First-principles data

- HgMgSe2 [P3m1]: PBEsol Voigt–Reuss–Hill shear modulus 13.56 GPa, VRH-averaged elastic modulus E 37.25 GPa, elastic constant C11 69.84 GPa, elastic constant C12 43.60 GPa, elastic constant C13 34.85 GPa
- InGaAlAs3 [P3m1]: PBEsol Voigt–Reuss–Hill shear modulus 34.29 GPa, VRH-averaged elastic modulus E 87.36 GPa, elastic constant C11 115.8 GPa, elastic constant C12 41.81 GPa, elastic constant C13 34.38 GPa, elastic constant C33 127.1 GPa
- LaSc3N4 [Cmmm]: r²SCAN Voigt–Reuss–Hill shear modulus 115.8 GPa, VRH-averaged elastic modulus E 285.9 GPa, ν_VRH 0.234, polycrystalline longitudinal elastic wave velocity vl 8.026 km s⁻¹, speed of sound (shear waves, polycrystal) 4.729 km s⁻¹
- hexagonal cadmium selenide: r2SCAN+D3(BJ) Voigt–Reuss–Hill shear modulus 14.44 GPa, VRH-averaged elastic modulus E 39.76 GPa, elastic constant C11 73.87 GPa, elastic constant C12 46.91 GPa, elastic constant C13 39.69 GPa; vs measured: shear modulus = 15.29 GPa (polycrystal, 295 K, from pulse-echo speeds of sound), Young's modulus = 50 GPa, C11 = 74.1 GPa, C12 = 46.09 GPa (wurtzite, single crystal, 298 K, adiabatic), C13 = 39.3 GPa (at room temperature, on a single crystal)
- CoCuAg2 [P4/mmm]: EAM (force field) Voigt–Reuss–Hill shear modulus 43.16 GPa, VRH-averaged elastic modulus E 117.0 GPa, elastic constant C11 206.3 GPa, elastic constant C12 81.14 GPa, elastic constant C13 120.3 GPa, elastic constant C33 158.3 GPa
- Sn7Ge3Si6 [Pm]: PET-MAD-S 1.6 (machine-learned potential) Voigt–Reuss–Hill shear modulus 29.58 GPa, VRH-averaged elastic modulus E 75.49 GPa, ν_VRH 0.276, Vickers hardness HV from an empirical formula 4.466 GPa, polycrystalline longitudinal elastic wave velocity vl 4.513 km s⁻¹, speed of sound (shear waves, polycrystal) 2.510 km s⁻¹
- Na2NiF6 [Fm-3m]: PBE Voigt–Reuss–Hill shear modulus 13.85 GPa, VRH-averaged elastic modulus E 35.73 GPa, elastic constant C11 45.59 GPa, elastic constant C12 19.80 GPa, elastic constant C44 14.52 GPa
- Hf3NbC4 [R-3m]: MACE-MPA-0 (machine-learned potential) Voigt–Reuss–Hill shear modulus 198.0 GPa, VRH-averaged elastic modulus E 484.6 GPa, elastic constant C11 547.1 GPa, elastic constant C12 155.6 GPa, elastic constant C13 168.7 GPa, elastic constant C33 550.0 GPa